When rocksalt tantalum carbide is calculated with HSE03+SOC, the mean atomic volume is 11.0 Å^3/atom. As measured, it has a volume of 11.04 Å³/atom (diffraction). When Sr2PtH4 (strontium platinum hydride) in I4/mmm is calculated with vdW-DF3-opt1, the hole eff. mass (directional harmonic avg.) is 0.546 m_e, the G_VRH is 26.86 GPa, the Hill-averaged Young's modulus is 68.08 GPa, the elastic stiffness constant C11 is 92.99 GPa and the elastic stiffness constant C12 is 25.34 GPa. We ran DFT-r2SCAN on RuAl in Amm2 and found that its mean atomic volume is 15.3 Å^3/atom. Experiment gives RuAl (Pm-3m) a volume of 13.39 Å³/atom (diffraction). We ran DFT-PBEsol on SnInAgTe3Se in P1 and found that its lowest optical phonon frequency at Γ (imaginary shown as negative) is 41.21 cm⁻¹. When MgS in F-43m is calculated with DFT-HSE06, the computed band gap is 4.53 eV. We ran SevenNet-l3i5 (machine-learned potential) on intermetallic Hf2NbNi6Ga3 in Immm and found that its ΔH_f is -0.50 eV/atom. We ran DFT-HSE06 on TiNbGe (titanium niobium germanide) in I4/mmm (lattice fixed to that of TiVGe) and found that its lowest optical phonon frequency at Γ (imaginary shown as negative) is 134.2 cm⁻¹. When CdB (cadmium boride) in R-3m is calculated with DFT-HSE06, the mean atomic volume is 13.6 Å^3/atom. When InAl3N4 (indium aluminum nitride) in R3m ((0001) in-plane biaxial strain of +3.6%, no out-of-plane cell relaxation) is calculated with TASK, the computed min. direct gap is 2.377 eV. We ran PET-MAD-S 1.6 (machine-learned potential) on intermetallic Y2ScPt6Pd3 in C2/m (-1.5% (010) biaxial strain) and found that its lowest optical phonon frequency at Γ (imaginary shown as negative) is 74.06 cm⁻¹. We ran DFT-HSE06 on NaAgF2 (sodium silver fluoride) in P63/mmc and found that its strong-absorption onset (α = 10 μm⁻¹) is 6.071 eV, its reflectance at 589 nm is 4.846 %, its refractive index at 589 nm is 1.565, its Im(ñ) at 589 nm is 0.000, its refractive index at 193 nm is 1.893 and its Im(ñ) at 193 nm is 0.290. When intermetallic HfTiNi2W2 in Imm2 is calculated with SCAN (remark: doubtful: it includes the strain energy of another functional's geometry), the ΔH_f is -0.11 eV/atom. We ran PET-OMAD-S (machine-learned potential) on Cu3InGa2Te6 in Cm and found that its G_VRH is 19.06 GPa, its Hill-averaged Young's modulus is 50.67 GPa, its maximum phonon frequency at Γ (simulation cell) is 227.7 cm⁻¹, its ΔE_mix vs. R3m CuGaTe2 and R3m CuInTe2 is -0.763 meV/atom, its Poisson's ratio from the Hill-averaged bulk and shear moduli is 0.330 and its speed of sound (longitudinal, polycrystalline) is 3.533 km/s. When intermetallic TaNbRu4Rh2 in P4/mmm is calculated with DFT-HSE06 (remark: doubtful: it includes the strain energy of another functional's geometry), the ΔH_f is -0.41 eV/atom. We ran DFT-PBEsol on CdMgSe2 (cadmium magnesium selenide) in P4/mmm and found that its computed band gap is 0.00 eV. When intermetallic MgGa2 in P6/mmm is calculated with PET-OMat-S (machine-learned potential), the mean atomic volume is 19.0 Å^3/atom. In the lab, MgGa2 (P63/mmc) shows a volume of 19.01 Å³/atom (diffraction). We ran PET-OMAD-S (machine-learned potential) on Hf2TaC2 (hafnium tantalum carbide) in R-3m and found that its G_VRH is 122.5 GPa, its Hill-averaged Young's modulus is 303.0 GPa, its elastic stiffness constant C11 is 368.4 GPa, its elastic stiffness constant C12 is 92.22 GPa, its elastic stiffness constant C13 is 110.5 GPa and its elastic stiffness constant C33 is 362.9 GPa. We ran DFT-PBEsol on Sr2LaTaSe6 (strontium lanthanum tantalum selenide) in R-3 and found that its computed band gap is 0.74 eV. We ran MS2 on KAg2RhF6 (potassium silver rhodium fluoride) in R-3 (lattice fixed to that of RbAg2RhF6) and found that its computed min. direct gap is 2.143 eV. When MgZnCd2Te4 (magnesium zinc cadmium telluride) in Cm (-3% (010) biaxial strain) is calculated with DFT-r2SCAN, the maximum first-shell bond length around cadmium is 2.825 angstrom and the ε_zz (z normal to the (010) plane) is 2.871 %. We ran rMS-RPBEl on Fe2Ga2S5 in P-3m1 (+2.4% uniaxial strain along [11-20]) (remark: not the ground state) and found that its computed band gap is 0.00 eV. When Ti2B (titanium boride) in R-3m is calculated with DFT-HSE06, the computed band gap is 0.00 eV. We ran DFT (LDA) on NbAg4 in I4/m (-3% biaxial strain in the (001) plane) and found that its electronic density of states near the Fermi level (within about 0.2 eV) is 0.762 states/eV per atom, its strain energy per atom is 13.10 meV/atom and its direction-averaged in-plane stress σ_ip (positive for tension) is -5.825 GPa. We ran r²SCAN+D3(BJ) on GdFClI in R3m and found that its mean atomic volume is 25.2 Å^3/atom. When ZnAl2HfN4 (zinc aluminum hafnium nitride) in I-42m is calculated with PET-MAD-S 1.6 (machine-learned potential) (remark: without LO-TO splitting), the top zone-centre optical mode is 743 cm⁻¹. When HfScB4 (hafnium scandium boride) in P6/mmm is calculated with DFT-r2SCAN, the intrinsic resistivity at 300 K is 7.5 μΩ·cm. We ran HISS on intermetallic TiCu2Sn in I4/mmm (lattice fixed to that of TiPd2Sn) and found that its electronic density of states near the Fermi level (within about 0.2 eV) is 0.510 states/eV per atom and its ⟨v_F⟩ is 4.678 10⁵ m/s. We ran WC on Mg2ScPd2 in C2/m and found that its ΔH_f is -0.63 eV/atom. When BaCaLa2Ir in P4/mmm is calculated with optB88-vdW (remark: without LO-TO splitting), the top zone-centre optical mode is 208 cm⁻¹. We ran PET-MAD-S 1.6 (machine-learned potential) on ZrTiMoLi in F-43m (remark: without LO-TO splitting) and found that its top zone-centre optical mode is 409 cm⁻¹. We ran DFT-PBEsol on CZTS in I-4 (uniaxial ε_[001] = -4.5%, ε_⊥ = 0) and found that its strain energy per atom is 13.54 meV/atom and its uniaxial stress (tension positive) is -5.072 GPa. We ran DFT-PBEsol on CdSb2 (cadmium antimonide) in Pna21 and found that its average electron effective mass is 0.11 m_e.